DFT results

TaGe2 (tantalum digermanide) (space group P6_222, No. 180) / PBEsol / lattice constant a 4.942 Å / c 6.730 Å / ρ 11.42 g/cm3 / nearest-neighbor distance averaged over all atoms 2.652 Å / average distance between Ge and its 10 nearest neighbours 2.774 Å; vs lab value: a = 4.95, c = 6.74 Å (hexagonal), density = 11.28 g/cm³ (CrSi2 type, pycnometric)
NiAs-type AuSn / r²SCAN / lattice constant a 4.357 Å / c 5.595 Å / ρ 11.40 g/cm3 / nearest-neighbor distance averaged over all atoms 2.838 Å / min. NN distance for Au 2.798 Å; vs lab value: a = 4.322, c = 5.523 Å (NiAs-type hexagonal, literature experimental structure), density = 11.74 g/cm³ (δ, NiAs type)
Zr2TaRu6In3 (space group Cmmm) / r²SCAN / lattice constant a 4.553 Å / length of lattice vector b 13.67 Å / c 6.390 Å / ρ 10.98 g/cm3 / nearest-neighbor distance averaged over all atoms 2.744 Å
CdAs2 (cadmium diarsenide) (space group I4_122, No. 98) / HSE06 / lattice constant a 8.063 Å / c 4.706 Å / ρ 5.694 g/cm3 / nearest-neighbor distance averaged over all atoms 2.532 Å / minimum first-shell distance around As 2.434 Å / maximum first-shell As–neighbour separation r_max 2.727 Å; vs lab value: a = 7.95, c = 4.68 Å (tetragonal), density = 5.88 g/cm³ (tetragonal)
Ti3In (space group I4/mmm, No. 139), +1% uniaxial strain along [001] / r²SCAN / lattice constant a 4.039 Å / c 8.858 Å / ρ 5.938 g/cm3 / nearest-neighbor distance averaged over all atoms 2.856 Å / minimum first-shell distance around Ti 2.856 Å / maximum first-shell Ti–neighbour separation r_max 2.997 Å
palmierite-type Ba3Nb2O8 (space group R-3m) / HSE06 / lattice constant a 6.097 Å / c 21.20 Å / ρ 5.298 g/cm3 / nearest-neighbor distance averaged over all atoms 2.019 Å; vs lab value: a = 6.048, c = 21.289 Å (diffraction)
Mg2Sc2Cu (space group I4/mmm, No. 139) / r²SCAN / lattice constant a 3.278 Å / c 19.26 Å / ρ 3.243 g/cm3 / nearest-neighbor distance averaged over all atoms 2.907 Å / average distance between Cu and its 8 nearest neighbours 2.787 Å
AgAu2TeSe3I (space group Cm, No. 8), -1.5% uniaxial strain along [001] / r²SCAN / lattice constant a 9.994 Å / length of lattice vector b 8.494 Å / c 5.549 Å / ρ 7.074 g/cm3 / nearest-neighbor distance averaged over all atoms 2.556 Å / minimum first-shell distance around Au 2.462 Å
In4As2NP (space group Cm, No. 8), at 2 GPa / r²SCAN / lattice constant a 14.94 Å / length of lattice vector b 4.053 Å / c 6.997 Å / ρ 5.783 g/cm3 / nearest-neighbor distance averaged over all atoms 2.374 Å / minimum first-shell distance around In 2.212 Å
Ba2MgH6 (space group Fm-3m, No. 225) / r²SCAN / lattice constant a 8.089 Å / ρ 3.828 g/cm3 / nearest-neighbor distance averaged over all atoms 2.130 Å
Rb2MoCl4Br2 (space group I4/mmm) / r²SCAN / lattice constant a 7.139 Å / c 10.68 Å / ρ 3.468 g/cm3 / nearest-neighbor distance averaged over all atoms 2.687 Å
Al2PBi (space group I-42d), +1.5% uniaxial strain along [001] / r²SCAN / lattice constant a 5.883 Å / c 11.85 Å / ρ 4.760 g/cm3 / nearest-neighbor distance averaged over all atoms 2.484 Å / minimum first-shell distance around Bi 2.723 Å / maximum first-shell Bi–neighbour separation r_max 2.723 Å
RbAgAlF6 (space group C2, No. 5) / r²SCAN / lattice constant a 5.635 Å / length of lattice vector b 9.283 Å / c 5.863 Å / ρ 3.622 g/cm3 / nearest-neighbor distance averaged over all atoms 1.953 Å / conventional unit-cell parameter β 91.46 deg
ZnIrF6 (space group R-3, No. 148) / r²SCAN / lattice constant a 4.998 Å / c 13.80 Å / ρ 6.202 g/cm3 / nearest-neighbor distance averaged over all atoms 1.954 Å
L12 PtNi3 / r²SCAN / lattice constant a 3.623 Å / ρ 12.96 g/cm3 / nearest-neighbor distance averaged over all atoms 2.562 Å / minimum first-shell distance around Pt 2.562 Å / maximum first-shell Pt–neighbour separation r_max 2.562 Å; vs lab value: a = 3.646 Å (295 K)
Nb3CrC4 (space group Pm-3m, No. 221) / r²SCAN / lattice constant a 4.430 Å / ρ 7.237 g/cm3 / nearest-neighbor distance averaged over all atoms 2.215 Å / minimum first-shell distance around Nb 2.215 Å / maximum first-shell Nb–neighbour separation r_max 2.215 Å
InAlN2 (space group R3m, No. 160), +1.6% biaxial strain in the (10-10) plane / r²SCAN / lattice constant a 3.286 Å / c 16.69 Å / ρ 5.347 g/cm3 / nearest-neighbor distance averaged over all atoms 1.960 Å / minimum first-shell distance around N 1.872 Å / maximum first-shell N–neighbour separation r_max 2.208 Å
InGa2B2Sb5 (space group R3m, No. 160) / r²SCAN / lattice constant a 4.138 Å / c 51.81 Å / ρ 5.736 g/cm3 / nearest-neighbor distance averaged over all atoms 2.456 Å
epsilon-Cu3Sn (space group Pmmn), -3.6% biaxial strain in the (010) plane / r²SCAN / lattice constant a 4.127 Å / length of lattice vector b 5.747 Å / c 4.616 Å / ρ 9.384 g/cm3 / nearest-neighbor distance averaged over all atoms 2.581 Å / minimum first-shell distance around Sn 2.656 Å; vs lab value: Cu3Sn (Pmmn): a = 4.32, b = 5.49, c = 4.74 Å (diffraction, on the paper's own axes); unstrained Cu3Sn (orthorhombic Cu3Ti type, Pmmn): density = 8.9 g/cm³
Zn2SeTe (space group P3m1) / HSE06 / lattice constant a 4.187 Å / c 20.60 Å / ρ 5.374 g/cm3 / nearest-neighbor distance averaged over all atoms 2.536 Å / minimum first-shell distance around Zn 2.470 Å / maximum first-shell Zn–neighbour separation r_max 2.665 Å
ScZrBi (space group I4/mmm, No. 139) / r²SCAN / lattice constant a 4.236 Å / c 16.21 Å / ρ 7.882 g/cm3 / nearest-neighbor distance averaged over all atoms 3.005 Å
Mg4ZnO5 (space group C2/m) / r²SCAN / lattice constant a 9.876 Å / length of lattice vector b 2.980 Å / c 7.295 Å / ρ 4.313 g/cm3 / nearest-neighbor distance averaged over all atoms 2.097 Å / conventional unit-cell parameter β 119.5 deg
Ta2NbN3 (space group P6_3/mmc, No. 194) / r²SCAN / lattice constant a 2.911 Å / c 17.62 Å / ρ 12.76 g/cm3 / nearest-neighbor distance averaged over all atoms 2.220 Å
MgCd3S3Se (space group P3m1, No. 156), at 3 GPa / HSE06 / lattice constant a 4.110 Å / c 13.37 Å / ρ 4.556 g/cm3 / nearest-neighbor distance averaged over all atoms 2.500 Å / minimum first-shell distance around Mg 2.458 Å / maximum first-shell Mg–neighbour separation r_max 2.540 Å